PBEsol predicts that LaInOTe2 (space group Aem2, no. 39) has a density of 6.716 g/cm³, a mean distance to the nearest neighbour of 2.638 Å, a lattice constant a of 14.31 Å, a lattice constant b of 6.015 Å, a lattice constant c of 6.029 Å and a mean distance from the In site to its 4 nearest neighbours of 2.901 Å.
PET-OMat-S (machine-learned potential) predicts that BiS2 (space group C2/c, no. 15) (remark: without LO-TO splitting) has a highest zone-center phonon of 434 cm-1.
PBEsol predicts that BaSrZnSb2 (space group Cmc21, no. 36) has a bulk modulus of 35 GPa.
HSE06 gives Z-phase TaCrN (remark: without LO-TO splitting) a highest zone-center phonon of 611 cm-1.
HISS gives SrLa2CSn (space group P4/mmm) a calculated band gap of 0.00 eV.
r2SCAN+SOC gives Be2ZnSe2Te (space group I-4m2) a formation energy of -0.71 eV/atom.
rVV10 gives ordered ZrTe0.5Se0.5 (space group Imma, no. 74) a volume of 24.7 Å³/atom.
rev-vdW-DF2 predicts that LaFe2SbAs (space group Cmcm, no. 63) has a magnetic moment of 0.69 μB/atom.
DD-r2SCANH predicts that NaGeCl3 (space group R3c, no. 161) (+2.25% biaxial strain in the (0001) plane, other dimensions held) has a calculated smallest direct gap of 6.944 eV.
HSE06 predicts that Cd4HgZnSe6 (space group P3m1, no. 156) has a formation energy of -0.69 eV/atom.
r2SCAN predicts that GaNbO4 (space group F-43m, no. 216) has a volume of 25.0 Å³/atom. Measurements on GaNbO4 (C2) find a volume of 12.59 Å³/atom (diffraction).
SCAN0 gives AlBP2 (space group P3m1, no. 156) a calculated band gap of 2.06 eV.
HSE06 predicts that Ru4Cu3NiP4 (space group P-43m, no. 215) (on the lattice of Ru4NiPd3P4) (remark: doubtful) has a density of states within about 0.4 eV of the Fermi level of 0.324 states/eV per atom.
r2SCAN gives Li2RaGeSe4 (space group I-42m, no. 121) (-1.6% biaxial strain in the (001) plane) (remark: without LO-TO splitting) a highest zone-center phonon of 307 cm-1.
r2SCAN predicts that CaAu5 (space group F-43m, no. 216) has a lattice constant a of 7.795 Å, a density of 14.38 g/cm³, a mean distance to the nearest neighbour of 2.910 Å and a mean distance from Au to its 6 nearest neighbours of 2.851 Å. In the lab, it shows a = 7.747 Å (powder).
r2SCAN gives ordered PbSe0.2Te0.8 (space group C2/m, no. 12) (+3% biaxial strain in the (010) plane) a volume of 35.1 Å³/atom.
HSE06 predicts that ordered CoPSe0.25S0.75 (space group R3, no. 146) has a lattice constant a of 7.698 Å, a lattice constant c of 9.381 Å, a density of 5.534 g/cm³, a mean distance to the nearest neighbour of 2.189 Å and a mean distance from P to its 4 nearest neighbours of 2.232 Å.
HISS predicts that In4SbN3 (space group Pm-3m, no. 221) (remark: doubtful: the k-mesh, or the interpolation on it, may be too coarse) has a density of states within about 0.2 eV of the Fermi level of 0.201 states/eV per atom.
HSE06 gives SrCaSbI (space group R3m, no. 160) a volume of 37.8 Å³/atom.
HSE06 gives BaCuAs (space group P-6m2) an elastic constant C33 of 100.3 GPa, an elastic constant C44 of 29.08 GPa, a Poisson's ratio (Hill average) of 0.222, a longitudinal speed of sound in a polycrystal of 4.116 km/s, a transverse speed of sound in a polycrystal of 2.461 km/s and an elastic Debye temperature of 276.4 K.
SCAN predicts that SrAuGa3 (space group I4mm, no. 107) (on the lattice of SrNiGa3) has a density of states within about 0.2 eV of the Fermi level of 0.330 states/eV per atom.
PBEsol gives ordered Sc0.25In0.25Al0.5N (space group C2/m, no. 12) a formation energy of -1.04 eV/atom.
PET-MAD-S 1.6+D3(BJ) (machine-learned potential) gives Mg8SeSTe6 (space group Pm) (-1% uniaxial strain along [010]) a lowest optical phonon at the zone centre (negative if imaginary) of 41.70 cm⁻¹.
HSE06 gives PbSiN2 (space group I-42d, no. 122) a lowest optical phonon at the zone centre (negative if imaginary) of -202.2 cm⁻¹.